First-principles data

Formula	Space group	System	Functional	Remark	Result	measured
AgPd5	P4/mmm, No. 123	-	PBEsol	without LO-TO splitting	highest optical phonon frequency at Γ 221 cm-1	-
Mo4GaGeC2	P-6m2	-	PET-OMat-S (machine-learned potential)	-	elastic stiffness coefficient c44 115.2 GPa; ν_H 0.320; longitudinal wave speed c_L in a polycrystal 5.928 km/s; speed of sound (shear waves, polycrystal) 3.049 km/s; Debye temperature from elastic constants 427.8 K	-
Pb2TlKCl6	R3, No. 146	(10-10) in-plane biaxial strain of +3%	DD-RSH-CAM	-	computed bandgap energy 4.89 eV	-
GaCdSbSe	R3m, No. 160	-	PET-OMAD-S (machine-learned potential)	-	ΔH_f -0.34 eV per atom	-
Al2ScN3	I-4m2, No. 119	-	r²SCAN	-	V/N 11.7 Å³ per atom	-
Cu3PS4	Pmn21	-	r²SCAN	-	unit-cell edge length a 7.221 angstrom; b 6.290 angstrom; c 6.038 angstrom; D_calc 4.237 g/cc; avg. NN distance r_NN 2.155 angstrom; minimum distance from S to its nearest neighbors 2.081 angstrom	a = 7.289, b = 6.334, c = 6.083 Å (single crystal, 296 K, single-crystal XRD, on the paper's own axes)
SrBa2PbTeSe3	Pm	-	vdW-DF3-opt1	doubtful	hole effective mass m_h* harmonically averaged over directions 0.568 m_0	-
Mg2CuAgSb2	P-4m2	-	PET-OMAD-S (machine-learned potential)	-	Hill shear modulus 25.75 GPa; E_Hill 68.35 GPa; highest Γ-point phonon frequency of the simulation cell 222.4 cm-1; ΔE_mix vs. F-43m MgAgSb and F-43m MgCuSb 4.252 meV/atom; ν_H 0.327; longitudinal wave speed c_L in a polycrystal 4.053 km/s	-
ordered Mg0.5Hg0.5S	Pmn2_1, No. 31	-	HISS	-	speed of sound (shear waves, polycrystal) 1.580 km/s; Debye temperature from elastic constants 187.6 K	-
CuFr2F5	P4/mmm, No. 123	-	optB86b-vdW	-	net spin moment 0.11 Bohr magnetons per atom	-
HfAl2ZnN4	I-42m, No. 121	-	r²SCAN	doubtful	hole effective mass m_h* harmonically averaged over directions 2.203 m_0	-
Cd4SrBaN4	C2/m, No. 12	-	PBEsol	doubtful: it relaxed to a cell whose proportions differ from the given one's by over 8%	V/N 16.8 Å³ per atom	-
GaIr2TiLa	I-4m2, No. 119	-	HISS	-	computed bandgap energy 0.00 eV	-
VMgO2	C2/m, No. 12	-	PBEsol+U	doubtful	hole effective mass m_h* harmonically averaged over directions 3.232 m_0	-
half-Heusler IrTiAs	-	-	PET-OMAD-S (machine-learned potential)	-	V/N 16.9 Å³ per atom	-
Cu3CsS2	P-3m1, No. 164	-	PBEsol	without LO-TO splitting	highest optical phonon frequency at Γ 437 cm-1	-
ScZr2NbO8	I-4	-	HSE06	-	computed bandgap energy 4.83 eV	-
delafossite CuScO2	R-3m, No. 166	[1-100] axis strained uniaxially by -0.8%	r²SCAN	-	computed bandgap energy 2.43 eV	unstrained CuScO2 (3-layer polytype, R-3m): optical gap 3.88 eV (powder, UV-vis absorption spectra)
Y2NiAg	Amm2	-	PBEsol	-	speed of sound (shear waves, polycrystal) 1.919 km/s; Debye temperature from elastic constants 231.1 K	-
NiRuCaO6	P312, No. 149	-	MACE-MPA-0 (machine-learned potential)	-	Hill shear modulus 23.47 GPa; E_Hill 58.48 GPa; elastic stiffness coefficient c11 58.70 GPa; elastic stiffness coefficient c12 4.24 GPa; elastic stiffness coefficient c13 43.05 GPa; elastic stiffness coefficient c33 126.0 GPa	-
LaCaSbTe	R3m, No. 160	-	LDA	doubtful: the gap is so narrow that the bands may be inverted	electron effective mass 0.25 m_0	-
Mg3BN3	P6_3/m, No. 176	-	r2SCAN+D3(BJ)	-	V/N 9.9 Å³ per atom	Mg3BN3 (P63/mmc): volume 12.46 Å³/atom (diffraction)
AlPt2Sr2	Immm, No. 71	-	OFR2	doubtful: it includes the strain energy of another functional's geometry	ΔH_f -0.88 eV per atom	-
Na2ScO6Cl	R-3	-	sX-LDA	-	computed smallest direct gap 4.029 eV	-
SrMn2H6	P6/mmm	-	PBEsol	-	longitudinal wave speed c_L in a polycrystal 4.982 km/s; speed of sound (shear waves, polycrystal) 2.808 km/s; Debye temperature from elastic constants 439.7 K	-
ordered Mg0.5Hg0.5Te	P3m1, No. 156	pressurized to 3 GPa	PBEsol	without LO-TO splitting	highest optical phonon frequency at Γ 272 cm-1	-
CsPbO6I	P312	at 10 GPa	WC	-	computed smallest direct gap 2.043 eV	-
SiPdGe	P-62m	-	r²SCAN	-	density of states N(E) averaged over approximately E_F ± 0.2 eV 0.450 states/eV per atom	-
Bi2Sr2O7	Imma, No. 74	(010) in-plane biaxial strain of -0.5%	HSE06	without LO-TO splitting	highest optical phonon frequency at Γ 721 cm-1	-
Cd4ZnBeS6	Cm, No. 8	-	DD-r2SCANH	-	computed bandgap energy 3.34 eV	-
In3GaP2Sb2	R3m	-	SevenNet-0 (machine-learned potential)	-	ΔH_f -0.15 eV per atom	-
PtTiSi	P-62m, No. 189	-	r²SCAN	-	lowest optical-branch frequency at the BZ center (negative for an imaginary mode) 69.46 cm-1	-